Computed values

As measured, HfO2 (P21/c) has a = 5.116, b = 5.172, c = 5.295 Å (on the paper's own axes) and a density of 10.3 g/cm³ (monoclinic, powder). Calculations on monoclinic hafnia with GGA-PBE yield an a of 5.167 Å, a lattice parameter b of 5.218 Å, a lattice parameter c of 5.343 Å, a calculated density of 9.847 g cm⁻³, an average distance from each atom to its closest neighbor of 2.094 Å and an angle between the a and c axes of the conventional cell of 99.73 degrees.
With rev-vdW-DF2, we obtain for WMoO6 in P21/m an a of 3.840 Å, a lattice parameter b of 3.738 Å, a lattice parameter c of 14.21 Å, a calculated density of 6.120 g cm⁻³, an average distance from each atom to its closest neighbor of 1.788 Å and an angle between the a and c axes of the conventional cell of 90.30 degrees.
With PBE+D3(BJ), we obtain for VMn3O8 in R-3m an a of 5.777 Å, a lattice parameter c of 13.63 Å, a calculated density of 4.347 g cm⁻³, an average distance from each atom to its closest neighbor of 1.920 Å, a minimum first-shell distance around V of 1.928 Å and a largest V–ligand distance in the first coordination shell of 1.928 Å.
Calculations on In6SbAs2P3 in P31m (+1% equibiaxial strain in (0001)) with GGA-PBE yield an a of 7.582 Å, a lattice parameter c of 7.105 Å, a calculated density of 4.946 g cm⁻³, an average distance from each atom to its closest neighbor of 2.637 Å, a minimum first-shell distance around As of 2.655 Å and a largest As–ligand distance in the first coordination shell of 2.699 Å.
With GGA-PBE, we obtain for Ta5WC6 in Cmmm (uniaxially strained by -1% along [001]) an a of 4.460 Å, a lattice parameter b of 13.41 Å, a lattice parameter c of 4.413 Å, a calculated density of 14.60 g cm⁻³, an average distance from each atom to its closest neighbor of 2.206 Å and a minimum first-shell distance around W of 2.206 Å.
Calculations on Ge3Si3N8 in Imm2 (+3% biaxial strain in the (001) plane) with r²SCAN yield an a of 5.801 Å, a lattice parameter b of 5.826 Å, a lattice parameter c of 7.800 Å, a calculated density of 5.218 g cm⁻³, an average distance from each atom to its closest neighbor of 1.865 Å and a minimum first-shell distance around N of 1.812 Å.
With GGA-PBEsol, we obtain for LiZrAu2 in Fm-3m (at 2 GPa) an a of 6.489 Å, a calculated density of 11.96 g cm⁻³ and an average distance from each atom to its closest neighbor of 2.810 Å.
Calculations on Ag6GaSn in Pmm2 (+3% equibiaxial strain in (001)) with GGA-PBEsol yield an a of 4.824 Å, a lattice parameter b of 6.026 Å, a lattice parameter c of 4.883 Å, a calculated density of 9.776 g cm⁻³, an average distance from each atom to its closest neighbor of 2.830 Å and a minimum first-shell distance around Sn of 2.871 Å.
With GGA-PBEsol, we obtain for InAlO3 in P63/mmc an a of 3.254 Å, a lattice parameter c of 11.90 Å, a calculated density of 5.777 g cm⁻³ and an average distance from each atom to its closest neighbor of 1.940 Å.
Calculations on ordered Sr0.5Ca0.5S0.5Te0.5 in R3m with GGA-PBE yield an a of 4.384 Å, a lattice parameter c of 21.72 Å, a calculated density of 3.960 g cm⁻³, an average distance from each atom to its closest neighbor of 3.038 Å, a minimum first-shell distance around S of 2.975 Å and a largest S–ligand distance in the first coordination shell of 3.053 Å.
Calculations on Nb3WMo3 in R3m (+2% equibiaxial strain in (0001)) with r²SCAN yield an a of 3.139 Å, a lattice parameter c of 43.16 Å, a calculated density of 10.15 g cm⁻³, an average distance from each atom to its closest neighbor of 2.706 Å, a minimum first-shell distance around Nb of 2.715 Å and a largest Nb–ligand distance in the first coordination shell of 3.139 Å.
As measured, unstrained Nb2O5 (phase not stated) has a density of 4.55 g/cm³. Calculations on niobium(V) oxide in Cmmm (uniaxially strained by +1.6% along [100]) with GGA-PBEsol yield an a of 3.891 Å, a lattice parameter b of 12.92 Å, a lattice parameter c of 3.852 Å, a calculated density of 4.558 g cm⁻³, an average distance from each atom to its closest neighbor of 1.936 Å and a minimum first-shell distance around O of 1.900 Å.